Within HSE06 + SOC, WSeS in P-3m1 is found to have an intrinsic a-axis conductivity normalised by the relaxation time τ at 600 K of 2.3e-05 ×10¹⁸ per Ω m s and an undoped electrical conductivity over relaxation time along the c axis at 600 K of 1.4e-05 ×10¹⁸ per Ω m s.
Sc2Co2Si in Immm, #71 was studied in DFT-r2SCAN, where its bandwidth of spin-wave excitations equals 750 meV, its spin-wave stiffness equals 1410 meV Å² and its exchange stiffness constant Aex equals 7.1 pJ/m.
Within G0W0 from r2SCAN, plus r2SCAN's shift by spin-orbit coupling, BaCu2GeS4 in P3121, #152 (r²SCAN-relaxed geometry) is found to have a calculated Eg (direct) of 2.39 eV. When it is measured, the band gap is 2.47 eV (powder).
Within DFT-r2SCAN, La5GaGe2 in I4/mcm, #140 is found to have a ρ × λ (worst axis) of 65.3 ×10⁻¹⁶ Ω m².
Within r2SCAN+rVV10 shifted to the HSE06 gap, C15H17N5O in P-1, #2 is found to have a Vd of 6.3.
alpha-quartz-type BeF2 (evaluated at temperature T = 300 K) was studied in DFT-r2SCAN, where its phonon frequency at which cumulative κ_lat reaches 50% of the total equals 83 cm^-1.
CaIrAl2 in Cmcm, #63 was studied in DFT-r2SCAN, where its electric field gradient (EFG) Vzz at iridium nuclei equals 16.1 ×10²¹ V/m² and its electric field gradient asymmetry η at the iridium nucleus equals 0.16.
Recoil-free γ-ray resonance absorption by iridium-193 in HgPdIr2O6 in Cmmm, #65 was studied in DFT-r2SCAN, where its Ir quadrupole splitting equals 1.71 mm/s, its electric field gradient (EFG) Vzz at iridium nuclei equals 10.7 ×10²¹ V/m² and its electric field gradient asymmetry η at the iridium nucleus equals 0.45.
Within PBE0, a Mg-for-Al substitution adjacent to a Sr-for-La substitution in rhombohedral LaAlO3 in R-3c, #167 (remark: the host may rearrange around Mg_Al–Sr_La(+1); a level of Mg_Al–Sr_La may be missing) is found to have a charge-state transition level (+/0) referenced to the VBM of 0.55 eV.
Ba2PdPt in P21/m, #11 was studied in DFT-r2SCAN, where its electric field gradient (EFG) Vzz at platinum nuclei equals 19.1 ×10²¹ V/m² and its electric field gradient asymmetry η at the platinum nucleus equals 0.43.
LiFePO4 in Pnma (at 300 K) was studied in r2SCAN+U, where its percent of heat-carrying phonon scattering due to four-phonon processes equals 9.
Tm on La's site in La2SiO4Se in Pbcm (site 4c at 0.11 0.25 0, in the growth that favours it most) was studied in r2SCAN with HSE06 band edges (remark: further charges may be stable), where its formation energy (EF = Eg/2) equals 0.64 eV.
Recoil-free γ-ray resonance absorption by gold-197 in Ca4Ag2AuZn in R-3m, #166 was studied in DFT-r2SCAN, where its Au quadrupole splitting equals 0.19 mm/s, its electric field gradient (EFG) Vzz at gold nuclei equals 1.80 ×10²¹ V/m² and its electric field gradient asymmetry η at the gold nucleus equals 0.00.
Within r2SCAN + SOC, KCuVCl5 in C2/c is found to have a magnetic anisotropy energy density of 0.038 MJ/m³ and an E_MAE of 0.046 meV per magnetic atom.
TiAl (101) on Si2N2O (100) was studied in r2SCAN+rVV10, where its dipole-induced potential shift at the interface equals -0.55 eV.
Within HSE06 + SOC, n-type conduction in C10H12O14Y2 in P-1, #2 (remark: The electrons are so heavy that they may hop rather than move in bands, which the calculation assumes) is found to have a thermoelectric power (TEP) at 900 K with doping of 1e+21 per cubic centimetre of -134 uV/K.
a Cu3Al (100)/PbSe (111) Schottky contact was studied in r2SCAN+rVV10 with HSE06 band edges (remark: this method failed a lab check: a barrier's change between two metals on one substrate), where its n-type SBH equals 0.11 eV and its p-type SBH equals 0.04 eV.
An O vacancy adjacent to an O vacancy in theta-Al2O3 was studied in DFT-HSE06 (remark: v_O–v_O(+4) is lower with its parts further apart; v_O–v_O(+4) may not be converged; shallow levels aren't counted), where its max. stable charge state equals 4 e.
A Cu-on-Ge antisite defect in stannite Cu2CdGeSe4 was studied in DFT-HSE06, where its charge-state transition level (0/-) referenced to the VBM equals 0.19 eV, its charge-state transition level (0/-) under the CBM equals 0.66 eV, its charge-state transition level (-/2-) referenced to the VBM equals 0.70 eV and its charge-state transition level (-/2-) under the CBM equals 0.15 eV.
the Ti0.7Al0.3O1.85–SiGe3 interface was studied in DFT-r2SCAN (remark: a learned potential made the glass; this method failed its lab check), where its gate insulator density ρ_ins equals 3.023 g/cm3 and its high-frequency dielectric constant of the insulator equals 3.773.
LaIr3B2 in P6/mmm was studied in DFT-r2SCAN, where its electric field gradient (EFG) Vzz at iridium nuclei equals 9.44 ×10²¹ V/m² and its electric field gradient asymmetry η at the iridium nucleus equals 0.78.
Within DFT-r2SCAN, recoil-free γ-ray resonance absorption by iridium-193 in Y2IrCu2 in C2/c, #15 is found to have an Ir quadrupole splitting of 3.04 mm/s, an electric field gradient (EFG) Vzz at iridium nuclei of 19.3 ×10²¹ V/m² and an electric field gradient asymmetry η at the iridium nucleus of 0.37.
Within r2SCAN + SOC, Ni3Cu4Zn in C2/m is found to have a magnetic anisotropy energy density of 0.023 MJ/m³ and an E_MAE of 0.0064 meV per magnetic atom.
FrCeAuSe3 in Cmcm, #63 was studied in r2SCAN+rVV10, where its electric field gradient (EFG) Vzz at gold nuclei equals -9.23 ×10²¹ V/m², its electric field gradient asymmetry η at the gold nucleus equals 0.01, its Au quadrupolar coupling constant CQ (absolute value) equals 122 MHz and its highest Au NQR frequency equals 61.0 MHz.